Calculated properties

We ran DFT (LDA) on Br3 Cl1 S4 Ti2 (P1) and found that its orientationally averaged effective hole mass (harmonic average) is 1.235 m_0. When V5Si (Cmmm) (at 3 GPa) is calculated with DFT (LDA), the density of states within about 0.2 eV of the Fermi energy is 0.992 states/eV per atom. When Cu2 Nb1 S4 Tl1 (Ama2) is calculated with DFT-HSE06, the density is 4.550 g/cm³, the mean nearest-neighbour distance is 2.404 Å, the a-axis lattice constant is 7.571 Å, the unit-cell edge length b is 19.04 Å, the cell parameter along the c axis is 5.596 Å and the mean interatomic distance between thallium and its 19 nearest neighbouring atoms is 4.032 Å. When Pt3 S1 Te5 (R3) is calculated with HSE06+D3(BJ), the formation energy is -0.5 eV per atom. We ran PET-OMat-S (machine-learned potential) on C1 La1 Sc1 (Pmmn) and found that its atomic volume is 23 A^3/atom. When unstrained B1 Mg3 N3 (P63/mmc) is measured, the volume is 12.46 Å³/atom (diffraction). We ran MS0 on B1 Mg3 N3 (P4/mmm) (-1.2% uniaxial strain along [001]) and found that its atomic volume is 11 A^3/atom. When CaMg5Se6 (C2/m) is calculated with DFT-HSE06, the theoretical minimum direct band gap is 3.379 eV. We ran r2SCAN+rVV10+SOC on Ge1 Mg1 S2 (P63mc) and found that its atomic volume is 23 A^3/atom. We ran PET-OMAD-S (machine-learned potential) on Al1 P1 S1 Zn1 (R3m) and found that its lowest optical phonon frequency at Γ (imaginary shown as negative) is 85.64 cm⁻¹, its average lattice thermal conductivity at 300 K is 21.46 W m⁻¹ K⁻¹, its κ_ph(300 K) perpendicular to the c axis is 22.08 W m⁻¹ K⁻¹, its c-axis phonon thermal conductivity κ_ph at T = 300 K is 20.22 W m⁻¹ K⁻¹ and its average κ_L at 300 K (isotopically pure) is 22.25 W m⁻¹ K⁻¹. When ordered PbS0.25Se0.75 (P4/mmm) is calculated with DFT-HSE06, the theoretical energy gap is 0.8 eV. We ran DFT-PBEsol on Be2 Bi1 Li2 P1 (P4mm) (remark: doubtful: the gap is so narrow that the bands may be inverted) and found that its electron band mass is 0.30 m_0. We ran GW (G₀W₀@r2SCAN) on In1 N6 Y5 (P2/m) (+2.4% biaxial strain in the (010) plane) and found that its theoretical energy gap is 1.2 eV. When Ba2 Se6 Sn1 Ti1 (Fm-3m) is calculated with SCAN (remark: doubtful), the density of states within about 0.2 eV of the Fermi energy is 0.361 states/eV per atom. We ran MACE-MPA-0 (machine-learned potential) on CaAuZn2Si (I4mm) and found that its lowest optical phonon frequency at Γ (imaginary shown as negative) is 76.53 cm⁻¹. When ordered BaSe0.5Te0.5 (P4/mmm) is calculated with DFT-r2SCAN (remark: without LO-TO splitting), the maximum zone-center phonon frequency (no LO-TO splitting) is 120 cm⁻¹. We ran PET-OMat-S (machine-learned potential) on Cd2 Hg1 Mn1 S4 (R3m) (remark: not the ground state) and found that its lowest optical phonon frequency at Γ (imaginary shown as negative) is 24.78 cm⁻¹.